Na2AgCl3 (space group I4/mmm)
functional: GGA-PBEsol
remark: without LO-TO splitting
highest-frequency Γ mode without LO–TO splitting: 197 cm⁻¹

Mg2Au3Ag4 (space group C2/m, monoclinic)
functional: EAM (force field)
remark: without LO-TO splitting
highest-frequency Γ mode without LO–TO splitting: 299 cm⁻¹

CsMgInAs2 (space group C2/m, monoclinic)
functional: GGA-PBEsol
remark: without LO-TO splitting
highest-frequency Γ mode without LO–TO splitting: 290 cm⁻¹

MgRh2 (space group P63/mmc)
functional: GGA-PBEsol
remark: without LO-TO splitting
highest-frequency Γ mode without LO–TO splitting: 335 cm⁻¹

Nb5Ru6Pt (space group Immm, orthorhombic)
functional: GGA-PBEsol
remark: without LO-TO splitting
highest-frequency Γ mode without LO–TO splitting: 243 cm⁻¹

Hf5In3 (space group P4/mmm, tetragonal)
functional: MACE-MPA-0 (machine-learned potential)
remark: without LO-TO splitting
highest-frequency Γ mode without LO–TO splitting: 139 cm⁻¹

Ir3InAl2 (space group P4/mmm)
functional: GGA-PBEsol
remark: without LO-TO splitting
highest-frequency Γ mode without LO–TO splitting: 408 cm⁻¹

BiNbO4 (space group C2/c, monoclinic)
functional: MACE-MPA-0 (machine-learned potential)
remark: without LO-TO splitting
highest-frequency Γ mode without LO–TO splitting: 713 cm⁻¹
observed: BiNbO4 (Pnna): highest zone-centre phonon = 894 cm⁻¹ (powder, Raman scattering at room temperature)